Calculated properties

Formula  Symmetry  System  Method  Result  lab value
GaInN$_2$  Cm  uniaxially strained by -1.5% along [010]  revPBE  theoretical minimum direct energy gap 0.426 eV  In0.5Ga0.5N (alloy, wurtzite, P63mc): band gap = 1.75 eV (film, 295 K, optical absorption)
half-Heusler CoTiSb  F-43m  at 2 GPa  r2SCAN+rVV10  m$_e$* 1.96 mₑ  -
wurtzite InP  -  -  LDA  theoretical minimum direct energy gap 0.270 eV  InP (P63mc): band gap = 1.42 eV (nanostructure, 300 K, photoluminescence)
GaAlAs2  F-43m  -  GGA-PBEsol  volume per atom 23 Å3/atom  -
trigonal Zn2AsBr  No. 156  -  PET-MAD-S 1.6 (machine-learned potential)  volume per atom 26 Å3/atom  -
NaAgO  P-43m  -  GGA-PBEsol  formation energy -0.5 eV/atom  -
Ni$_2$Pt$_3$Co$_3$  R3m  -  MACE-MPA-0 (machine-learned potential)  volume per atom 13 Å3/atom  -
BiPb$_2$GaO$_6$  Fm-3m  -  GGA-PBE  formation energy -1.1 eV/atom  -